Simulation summary

With LDA, we obtain for WMnFeGa (P4222) (at 15 GPa) a density of states within about 0.4 eV of the Fermi level of 0.564 states/eV per atom.

Calculations on TaW3Se8 (No. 25) with r²SCAN yield a density of states within about 0.4 eV of the Fermi level of 0.253 states/eV per atom.

Calculations on Ti8Co7Ir (I4/mmm) (at 4 GPa) with r²SCAN yield a density of states within about 0.4 eV of the Fermi level of 0.650 states/eV per atom, a spin polarisation near the Fermi level of 65.49 % and a largest spin moment on one atom of 1.455 μB.

With r2SCAN+D3(BJ), we obtain for C10H6Br2AgCl4N2 (No. 2) (pressurized to 1 GPa) (remark: doubtful: the average over energy may be far from the value at the Fermi level itself, and can even change the other way) a density of states within about 0.4 eV of the Fermi level of 0.112 states/eV per atom.

With GGA-PBEsol, we obtain for MgCd2Y3Au2Ag (No. 38) (Amm2 configuration, 33% heteroatomic pairs) a density of states within about 0.4 eV of the Fermi level of 0.673 states/eV per atom and an energy relative to the Amm2 order with 67% unlike pairs of 5.822 meV/atom.

With LDA, we obtain for TiNbSn2S8 (No. 10) a density of states within about 0.4 eV of the Fermi level of 0.320 states/eV per atom.

With mTASK, we obtain for Zr3As4 (No. 220) a density of states within about 0.4 eV of the Fermi level of 0.152 states/eV per atom.

With GGA-PBEsol, we obtain for Fe8Rh3Pt2Ni3 (No. 38) a density of states within about 0.4 eV of the Fermi level of 1.075 states/eV per atom, a spin polarisation near the Fermi level of -9.55 % and a largest spin moment on one atom of 2.723 μB.

With r²SCAN, we obtain for U2Fe3Si (P63/mmc) (remark: doubtful: a missing or small moment may come from starting with too little spin, or none) a density of states within about 0.4 eV of the Fermi level of 1.335 states/eV per atom.

With HSE06, we obtain for R-phase NiTi (No. 147) ((0001) in-plane biaxial strain of +1%) a density of states within about 0.4 eV of the Fermi level of 0.682 states/eV per atom.

With r2SCAN+D3(BJ), we obtain for C10H6F2AuI4N2 (No. 2) (remark: doubtful: the average over energy may be far from the value at the Fermi level itself, and can even change the other way) a density of states within about 0.4 eV of the Fermi level of 0.109 states/eV per atom.

With WC, we obtain for NbNiPd (Pmmn) a density of states within about 0.4 eV of the Fermi level of 0.703 states/eV per atom.

With LDA, we obtain for UIr (No. 14) ([010] axis strained uniaxially by +4.5%) a density of states within about 0.4 eV of the Fermi level of 2.633 states/eV per atom, a spin polarisation near the Fermi level of 33.02 % and a largest spin moment on one atom of 1.140 μB. As measured, unstrained UIr (P21/c) has an ordered moment of 0.6 μB (for U).

Calculations on Sc3Te4 (I-43d) (on the lattice of Np3Te4) with LDA yield a density of states within about 0.4 eV of the Fermi level of 0.946 states/eV per atom.

Calculations on Ti6C3N2 (No. 12) ((010) in-plane biaxial strain of -2%) with r²SCAN yield a density of states within about 0.4 eV of the Fermi level of 0.338 states/eV per atom, an energy relative to the unstrained cell of 14.54 meV/atom and a mean in-plane stress, positive in tension of -10.88 GPa.

Calculations on Pt5Ni3 (No. 65) (spin polarisation off) with BLYP yield a density of states within about 0.4 eV of the Fermi level of 1.782 states/eV per atom.

With rMS-RPBEl, we obtain for Hf4NbMoN6 (No. 38) a density of states within about 0.4 eV of the Fermi level of 0.309 states/eV per atom.

With TASK, we obtain for ReWS2Se2 (Pm) a density of states within about 0.4 eV of the Fermi level of 0.148 states/eV per atom.

Calculations on NbW2Mo3Co7 (No. 160) with v2-sregTM yield a density of states within about 0.4 eV of the Fermi level of 1.197 states/eV per atom, a spin polarisation near the Fermi level of -10.48 % and a largest spin moment on one atom of 1.361 μB.

With OFR2, we obtain for HfZrTi2Pd4Cu4Ga4 (No. 121) (pressurized to 2.5 GPa) a density of states within about 0.4 eV of the Fermi level of 0.425 states/eV per atom.

Calculations on Ti5Al3 (I4/mcm) (on the lattice of Zr5Al3) with GGA-PBEsol (remark: doubtful: the average over energy may be far from the value at the Fermi level itself, and can even change the other way) yield a density of states within about 0.4 eV of the Fermi level of 1.313 states/eV per atom.

With r²SCAN, we obtain for Au5InF8 (No. 166) a density of states within about 0.4 eV of the Fermi level of 0.671 states/eV per atom.

Calculations on Sc2NiB4 (No. 72) (same cell size and shape as Sc2NiC4) with BEEF-vdW yield a density of states within about 0.4 eV of the Fermi level of 0.455 states/eV per atom.

With LDA, we obtain for Mg5CrNi2O8 (No. 123) (remark: doubtful: the run may have ended in a false, metastable or unconverged electronic or spin state) a density of states within about 0.4 eV of the Fermi level of 0.752 states/eV per atom and a largest spin moment on one atom of 0.000 μB.

With r²SCAN, we obtain for PuB12 (No. 225) a density of states within about 0.4 eV of the Fermi level of 0.155 states/eV per atom, a spin polarisation near the Fermi level of 18.49 % and a largest spin moment on one atom of 4.507 μB.

Calculations on LaCu2AsP (No. 42) with MGGAC yield a density of states within about 0.4 eV of the Fermi level of 0.366 states/eV per atom.

Calculations on TiNbAl6 (No. 67) (pressurized to 8 GPa) with GGA-PBEsol yield a density of states within about 0.4 eV of the Fermi level of 0.298 states/eV per atom.

Calculations on LiGa3 (No. 221) with LDA yield a density of states within about 0.4 eV of the Fermi level of 0.291 states/eV per atom.

Calculations on MgFeCl6 (R-3) (spins alternating (10-11) planes) with GGA-PBEsol yield a density of states within about 0.4 eV of the Fermi level of 0.500 states/eV per atom, a largest spin moment on one atom of 1.644 μB and an energy relative to the ferromagnetic start of 15.50 meV per Fe atom.

Calculations on La4FeCuCo2Ge8 (No. 8) ((001) in-plane biaxial strain of -4.5%) with HSE06 yield a density of states within about 0.4 eV of the Fermi level of 0.296 states/eV per atom, an energy relative to the unstrained cell of 46.01 meV/atom and a mean in-plane stress, positive in tension of -9.008 GPa.

Calculations on Pt2NiAgCo8 (No. 10) (+2% [010] uniaxial strain, lateral dimensions fixed) with HISS yield a density of states within about 0.4 eV of the Fermi level of 0.247 states/eV per atom, a spin polarisation near the Fermi level of -30.25 % and a largest spin moment on one atom of 2.430 μB.

Calculations on C10H6Br2AgI4N2 (No. 2) (same cell size and shape as C10H6Br2CuI4N2) with r²SCAN (remark: doubtful: a missing or small moment may come from starting with too little spin, or none) yield a density of states within about 0.4 eV of the Fermi level of 0.113 states/eV per atom.